| crystal | space group | system | theory | remark | result | experimental value |
|---|---|---|---|---|---|---|
| tin monosulfide | P-6m2 | - | LDA | - | density of states within about 0.2 eV of the Fermi energy 0.257 states/eV per atom; mean carrier speed at the Fermi energy 7.061 10⁵ m/s; modulus of rigidity (Hill average) 17.80 GPa; isotropic Young's modulus in the Voigt–Reuss–Hill (VRH) scheme 48.27 GPa; elastic constant C$_{11}$ 57.65 GPa; elastic constant C$_{12}$ 40.75 GPa | SnS (Pnma): shear modulus 14.5 GPa (ultrasonic pulse echo), Young's modulus 39.6 GPa (ultrasonic pulse echo) |
| fcc nickel | - | - | PBE | - | density of states within about 0.2 eV of the Fermi energy 1.696 states/eV per atom; mean carrier speed at the Fermi energy 2.758 10⁵ m/s; near-E$_F$ spin polarization -79.49 %; modulus of rigidity (Hill average) 93.86 GPa; isotropic Young's modulus in the Voigt–Reuss–Hill (VRH) scheme 243.0 GPa; elastic constant C$_{11}$ 274.3 GPa | shear modulus 80 GPa, Young's modulus 200 GPa (annealed), C11 248.1 GPa (single crystal, 300 K) |
| face-centered cubic copper | - | - | PBE | - | elastic constant C$_{44}$ 77.73 GPa; polycrystalline Poisson's ratio ν (Hill average) 0.338; speed of sound (longitudinal, polycrystalline) 4.830 km/s; speed of sound (shear waves, polycrystal) 2.390 km/s; Debye temperature from elastic constants 348.9 K | C44 75.3 GPa (fcc), Poisson's ratio 0.34 (polycrystal, 295 K), longitudinal speed of sound 4620 m/s (mode not stated in source), transverse speed of sound 2.27 km/s (298 K), Debye temperature 315 K (fcc) |
| Cr$_2$VZr$_4$N$_7$ | C2/m | - | MACE-MPA-0 (machine-learned potential) | without LO-TO splitting | ω$_{max}$(Γ) 538 cm-1 | - |
| B1-molybdenum mononitride | Fm-3m | - | rev-vdW-DF2 | - | density of states within about 0.2 eV of the Fermi energy 0.858 states/eV per atom; mean carrier speed at the Fermi energy 5.912 10⁵ m/s | - |
| Zn$_3$CdTe$_4$ | P-43m | - | LDA | - | computed electronic band gap 0.88 eV | - |
| lithium calcium silicate | I-42m | - | r²SCAN | - | heat of formation -2.95 eV atom⁻¹ | - |
| L12 Zn$_3$Nb | - | - | optB88-vdW | - | density of states within about 0.2 eV of the Fermi energy 0.364 states/eV per atom; mean carrier speed at the Fermi energy 5.287 10⁵ m/s; modulus of rigidity (Hill average) 69.24 GPa; isotropic Young's modulus in the Voigt–Reuss–Hill (VRH) scheme 174.3 GPa; elastic constant C$_{11}$ 190.1 GPa; elastic constant C$_{12}$ 85.81 GPa | - |
| Fe2PtNi | Cmmm | +1.5% biaxial strain in the (010) plane | PBEsol | - | volume per atom 12.4 Å³/atom | - |
| CdAgCa$_4$Li$_2$ | R-3m | - | PET-MAD-S 1.6 (machine-learned potential) | - | compression modulus 27 GPa | - |
| NiCoFeMn | P2/m | - | MEAM (force field) | - | softest optical mode frequency at q = 0 (negative if unstable) 115.1 cm-1 | - |
| tantalum pentoxide | Cmmm | (001) biaxial strain, ε = +4.5% | PBE | - | distance from O to its farthest first-shell neighbor 2.350 Å; out-of-plane strain ε$_⊥$ for the (001) orientation -0.483 % | - |
| MoHfO$_5$ | Pm | (001) plane strained biaxially by +3%, remaining dimensions unchanged | PBE | doubtful: the k-points may have missed a band edge, or a crossing of bands | conduction-band effective mass 1.40 m₀ | - |
| Co$_2$Ir | P-3m1 | +2.4% [0001] uniaxial strain, lateral dimensions fixed | PBEsol | not the ground state | computed electronic band gap 0.00 eV | - |
| ZnMgO$_2$ | P3m1 | (0001) biaxial strain, ε = -0.8% | PET-MAD-S 1.6 (machine-learned potential) | - | energy difference ΔE with respect to the unstrained lattice 1.025 meV/atom; mean biaxial stress (tension positive) -1.747 GPa | - |
| BiMnBO$_4$ | Cmce | - | PBE+U | - | heat of formation -2.15 eV atom⁻¹ | - |
| Ru$_5$Pt | Pmmm | - | PET-OMat-S (machine-learned potential) | - | volume per atom 14.1 Å³/atom | - |
| InGa2N3 | Cmc21 | - | PBEsol | - | computed electronic band gap 1.01 eV | - |
| FeCaSi$_2$O$_6$ | C2/c | uniaxially strained by -1.5% along [001] | PBEsol+U | - | largest local spin magnetic moment μ$_{spin}$ 3.678 μB | - |
| AlGaB$_2$N$_4$ | Cm | (100) biaxial strain, ε = -1% | PBEsol | - | volume per atom 8.1 Å³/atom | - |
| Cd2ZnO3 | P-6m2 | - | optB86b-vdW | - | density of states within about 0.4 eV of the Fermi energy 0.168 states/eV per atom | - |
| AlMoCoTi | F-43m | - | revTPSS | doubtful: the cell isn't fully relaxed | net magnetization 0.73 Bohr magnetons per atom | - |
| ReWO$_6$ | - | nanosheet | PBEsol | - | mean nearest-neighbour distance 1.810 Å; thickness between the outermost atoms 6.273 Å; cell length a 3.742 Å; unit cell dimension b 3.769 Å; mean distance between the rhenium site and the 5 closest atoms 1.866 Å | - |
| Sc$_4$ZnMgO$_8$ | F-43m | - | BLYP | - | computed electronic band gap 3.71 eV | - |
| WTiZr$_2$Si$_4$ | Pmm2 | - | LDA | - | heat of formation -0.48 eV atom⁻¹ | - |
| In2AlSbAs2 | I-4m2 | -3% biaxial strain in the (001) plane | PBE | - | cell length a 4.241 Å; length of lattice vector c 19.08 Å; mass per unit volume 5.112 g/cc; mean nearest-neighbour distance 2.609 Å; min. As–1NN distance 2.513 Å; distance from As to its farthest first-shell neighbor 2.663 Å | - |
| In$_3$B$_5$N$_8$ | P3m1 | - | LDA | doubtful: it includes the strain energy of another functional's geometry | heat of formation -0.08 eV atom⁻¹ | - |
| Zn$_2$SnPSb | P4mm | - | PBE | - | heat of formation 0.11 eV atom⁻¹ | - |
| NiTiSi$_2$ | Pmn2$_1$ | - | PBE | - | volume per atom 13.1 Å³/atom | - |
| K2Ti4Mn2O13 | C2/m | - | PBE+U | - | largest local spin magnetic moment μ$_{spin}$ 3.070 μB | - |
| VMnNaF$_6$ | P4$_2$nm | (001) plane strained biaxially by +1%, remaining dimensions unchanged | LDA | - | net magnetization 0.78 Bohr magnetons per atom | - |
| SnRuSr$_2$O$_6$ | C2/m | uniaxially strained by +3% along [001] | PBEsol | - | density of states within about 0.2 eV of the Fermi energy 0.486 states/eV per atom; near-E$_F$ spin polarization -99.17 %; largest local spin magnetic moment μ$_{spin}$ 1.332 μB | - |